When the Co-Pt-Ni compound Co₂Pt₃Ni₂ [Cm, no. 8] is calculated with PBEsol, the net magnetization is 0.83 μ_B/atom.

We ran PBEsol on the Zr-Fe-Cu compound Zr₆FeCu₅ [Immm, no. 71] (at the lattice parameters of Zr₆FeCd₅) and found that its net magnetization is 0.09 μ_B/atom.

We ran AM05 on ScMn₃S₄ (scandium manganese sulfide) [R3̄m, no. 166] and found that its net magnetization is 0.00 μ_B/atom.

We ran HSE06 on Fe₅Ge₂ (iron germanide) [Ibam, no. 72] (biaxially strained by +1% in the (001) plane) and found that its net magnetization is 1.95 μ_B/atom.

When SnNi5 [P-62m] is calculated with PBEsol (remark: doubtful), the net magnetization is 0.06 μ_B/atom.

When MnRh [Pm-3m] (spins 120° spiral) is calculated with HSE06, the net magnetization is 0.00 μ_B/atom.

When the Pt-Ni compound Pt₇Ni₅ [Pmm2, no. 25] (biaxially strained by -2% in the (010) plane) is calculated with HSE12, the net magnetization is 0.63 μ_B/atom.

When Heusler GdAg₂In (under +6.75% shear between [110] and [001]) is calculated with HISS, the net magnetization is 1.78 μ_B/atom.

When the Ta-Mn-Pd compound TaMn₃Pd₁₂ [P4/mmm, no. 123] is calculated with PBEsol, the net magnetization is 0.83 μ_B/atom.

When the Fe-Co compound Fe₇Co [Fm3̄m, no. 225] is calculated with rVV10, the net magnetization is 2.44 μ_B/atom.

When ordered MnAl₁.₅Ga₁.₅ [C222, no. 21] (biaxially strained by +2.4% in the (001) plane) is calculated with PBEsol, the net magnetization is 0.48 μ_B/atom.

We ran PBEsol on Ba₂MnTeO₆ [Fm3̄m, no. 225] and found that its net magnetization is 0.50 μ_B/atom.

We ran BEEF-vdW on HfTiVSe6 [Cm] (+3% uniaxial strain along [010], other dimensions held) and found that its net magnetization is 0.13 μ_B/atom.

In experiments on CuFeSb (P4/nmm), the saturation moment per atom is 0.5667 μB (polycrystal, 2 K, SQUID magnetometry). When CuFeSb (copper iron antimonide) [P4/nmm, no. 129] is calculated with rVV10, the net magnetization is 0.76 μ_B/atom.

When Co4PtNi3 [C2/m] is calculated with r2SCAN, the net magnetization is 1.25 μ_B/atom.

When CsK₂Cr₃Te₆ (cesium potassium chromium telluride) [C2/m, no. 12] (FM) is calculated with SCAN0, the net magnetization is 0.75 μ_B/atom.

We ran HSE06 on FeAu₃C₆N₆ [P3̄1m, no. 162] and found that its net magnetization is 0.06 μ_B/atom.

When Ni4CrSe8 [F-43m] is calculated with HSE06 (remark: not the ground state), the net magnetization is 0.46 μ_B/atom.

We ran PBEsol on MnAsSiO [Pmma, no. 51] (remark: not the ground state) and found that its net magnetization is 0.73 μ_B/atom.

When AgTlMnTe₂ (silver thallium manganese telluride) [F222, no. 22] is calculated with HSE06, the net magnetization is 0.00 μ_B/atom.

We ran r2SCAN on the Fe-Ni compound Fe₃Ni₅ [P4/mmm, no. 123] (at 6 GPa) and found that its net magnetization is 1.46 μ_B/atom.

We ran LDA on Mn₂CN₂O₂ [C2/m, no. 12] and found that its net magnetization is 0.00 μ_B/atom.

When the Fe-Co-Pt compound Fe₃Co₃Pt₂ [Pmm2, no. 25] is calculated with SOGGA, the net magnetization is 1.67 μ_B/atom.

We ran PBEsol on the Fe-Ni-Pt compound FeNi₅Pt [Imm2, no. 44] and found that its net magnetization is 0.88 μ_B/atom.

We ran PBEsol on the Ca-Mn-Sn compound CaMn₂Sn₂ [I4/mmm, no. 139] (remark: not the ground state) and found that its net magnetization is 0.97 μ_B/atom.

We ran LDA on MoAu5 [Cmmm] (remark: not the ground state) and found that its net magnetization is 0.29 μ_B/atom.

When FeI4 [I-42m] is calculated with rVV10, the net magnetization is 0.80 μ_B/atom.

We ran r2SCAN on BaMnOsO₆ (barium manganese osmium oxide) [P3̄1c, no. 163] and found that its net magnetization is 0.42 μ_B/atom.

We ran r2SCAN on AlMoCo10 [R-3] and found that its net magnetization is 1.24 μ_B/atom.

We ran HLE17 on USbBi [P4/nmm, no. 129] and found that its net magnetization is 1.07 μ_B/atom.

When the Co-Ni-Cu compound Co₂NiCu [P2₁/m, no. 11] is calculated with PBEsol, the net magnetization is 0.92 μ_B/atom.

When the U-Ni-Al compound UNi₂Al₃ [P6/mmm, no. 191] is calculated with HISS (remark: not the ground state), the net magnetization is 0.44 μ_B/atom.